Calculated properties

Sc4SiTe3 (space group P2/c), (011) surface by r2SCAN meta-GGA -> work function 3.39 eV
HfSb2 (space group P4/nmm) by vdW-DF-cx -> energy of formation -0.39 eV/atom
Dy3Ga5O12 (DGG) (space group Ia-3d) by r2SCAN meta-GGA -> bulk modulus 180 GPa
Tb2Fe17C2 (space group C2/m) by r2SCAN meta-GGA -> density 7.94 g/cm³, energy above competing phases 50 meV/atom, states at Fermi level 0.48 per eV per atom
Cu3TeS2 (space group C2/m) by HSE06 hybrid DFT -> largest atomic moment 0.18 μB, magnetisation 0.06 T
melilite-type Sm2Be2GeO7 by HSE06 hybrid DFT (remark: 4f levels left out) -> calculated band gap 6.35 eV
Pd3Bi2S2 (space group I213) by r2SCAN meta-GGA -> net moment 0.00 μB/atom
Fe4Al3Si (space group P4/mmm), (104)-oriented surface by r2SCAN meta-GGA -> work function 4.63 eV
Pd4Zn (space group R-3m) by r²SCAN, from the optical spectrum -> plasma energy of the free electrons 5.78 eV
AcRh2Sn2 (space group P4/nmm), (112) surface by r2SCAN meta-GGA -> work function 3.76 eV
orthorhombic silicon diarsenide (space group Pbam) by optB86b-vdW -> volume 23.0 Å³/atom; vs experiment: SiAs2 (Pa-3): volume 18.21 Å³/atom (diffraction)
Ca5Zr3F22 (space group P21212) by an optimally tuned hybrid (PBE-based, with a spin-orbit correction) -> calculated excess of the least direct gap over the band gap, by the optimally tuned hybrid 0.00 eV
ErPdCu4 (space group F-43m) by phonons alone in r²SCAN, at 300 K -> mean free path of electrons at 300 K in r2SCAN, with any correction for spin-orbit coupling 8.6 nm, phonon-limited resistivity at 300 K 16.45 μΩ cm
ε-FeSi (space group P213), (110) surface by r2SCAN meta-GGA -> surface energy 2.10 J/m2
MgNiP2O7 (space group C2) by r²SCAN+U -> net moment 0.00 μB/atom
Ti4Mn2Si5 (space group Ibam) by r2SCAN meta-GGA -> shear modulus 121 GPa, Young's modulus 287 GPa